Task: estimate the MACE-MPA-0 (machine-learned potential) result for sulvanite copper niobium sulfide (remark: without LO-TO splitting).
Answer: highest zone-center phonon frequency 408 cm⁻¹
As measured, it has a highest zone-centre phonon of 440 cm⁻¹ (infrared reflectivity).

Q: What does PBE+U give for Sm2VFeO6 [P21/c]?
A: The lattice constant a is 5.426 Å, the lattice constant b is 5.710 Å, the lattice constant c is 9.469 Å and the β of the conventional cell is 124.8 °.

Q: What does PBE+D3(BJ) give for YVSe4 [P-6m2]?
A: The formation energy is -0.80 eV per atom.

Task: estimate the DFT (PBEsol) result for Cu4In3AlO8 [P2/m] (pressure: 4 GPa) (remark: doubtful).
Answer: hole mass (harmonic mean over directions) 1.493 m_e

Task: estimate the r2SCAN+rVV10 result for GeScSb3S7 [P3m1] (-1% uniaxial deformation along [0001]).
Answer: energy relative to the unstrained cell 0.298 meV/atom and uniaxial stress, positive in tension -0.427 GPa

Q: What does DFT (PBE) give for ordered TaAs0.5P0.5 [Imm2] (+1.5% uniaxial deformation along [010])?
A: The lattice constant a is 3.360 Å, the lattice constant b is 3.469 Å, the lattice constant c is 11.53 Å, the density is 11.56 g/cm³, the mean distance to the nearest neighbour is 2.561 Å and the shortest distance from As to its first shell of neighbours is 2.616 Å.

Q: What does DFT (PBEsol) give for Mg3Zn3W2N8 [Pm] (-1.5% biaxial strain in the (001) plane)?
A: The energy relative to the unstrained cell is 4.083 meV/atom and the mean in-plane stress, positive in tension is -3.402 GPa.

Q: What does DFT (PBEsol) give for a sheet of MgPbO2 (remark: doubtful)?
A: The ionization potential is 4.23 eV.

Task: estimate the DFT (PBE) result for Hf2Mo3C5 [R-3m] ((0001) biaxial strain, ε = +3%).
Answer: calculated band gap 0.00 eV

Task: estimate the AM05 result for TlScS2 [P63/mmc] (remark: doubtful: it includes the strain energy of another functional's geometry).
Answer: formation energy -1.33 eV per atom

Q: What does DFT-LDA give for zircon-type scandium(III) phosphate [I41/amd] (remark: doubtful)?
A: The hole mass (harmonic mean over directions) is 2.392 m_e.

Q: What does PBE+D3(BJ) give for ordered GaTe0.25Se0.75 [P3m1] ((0001) biaxial strain, ε = +1%)?
A: The strain normal to the (0001) plane is -0.712 %.

Task: estimate the RPBE result for FeCoPtNi [Pmmm] (-0.75% uniaxial strain along [010]).
Answer: density of states within about 0.2 eV of the Fermi level 0.669 states/eV per atom, spin polarisation near the Fermi level -42.70 % and largest spin moment on one atom 2.891 μB

Task: estimate the DFT (PBEsol) result for Nb2MnB2 [P4/mbm] (NSP calculation).
Answer: lattice constant a 5.802 Å, lattice constant c 3.271 Å, density 7.913 g/cm³ and mean distance to the nearest neighbour 2.153 Å

Q: What does DFT (PBE) give for BaMgSe2 [R-3m] (pressure: 6 GPa)?
A: The lowest optical phonon at the zone centre (negative if imaginary) is 106.1 cm⁻¹ and the mean electronic relative permittivity is 6.668.

Task: estimate the PBE+U result for Mg2Co2Ta2O9 [P-3c1].
Answer: lattice constant a 5.216 Å and lattice constant c 14.16 Å